Computed values

crystal, space group, case, observed, functional, theoretical band-gap energy [eV]
rhombohedral In3Al2Sb2As3, "R3m, no. 160", uniaxial strain ∥ [1-100]: -1%, -, HSE06, 0.19
Ta3In, P4/mmm, "+2.4% biaxial strain in the (100) plane, other dimensions held", -, MS2, 0.00
monoclinic magnesium metasilicate (MgSiO3), "C2/m, no. 12", -, "MgSiO3 (enstatite, Pbca): band gap = 8.8 eV (300 K, normal-incidence specular reflectance)", evGW@r²SCAN, 8.55
orthorhombic Mg3Hf2TiIr3Ga3, "Imm2, no. 44", -, -, rev-vdW-DF2, 0.93
tetragonal KNaLi2Te2 (potassium sodium lithium telluride), "P4mm, no. 99", -, -, r2SCAN, 2.70
CoMn7, Fm-3m, on the lattice of CoNi7, -, HSE06, 0.00
rhombohedral CdHgSTe, "R3m, no. 160", under biaxial strain of -2.4% in the (10-10) plane, -, PBEsol, 0.00
trigonal ZnCdSe2 (zinc cadmium selenide), "P3m1, no. 156", 3/3 SL, "ZnCdSe2 (alloy, F-43m): band gap = 2.1 eV (experimental value quoted from Adachi's 2009 compilation)", HSE06, 1.69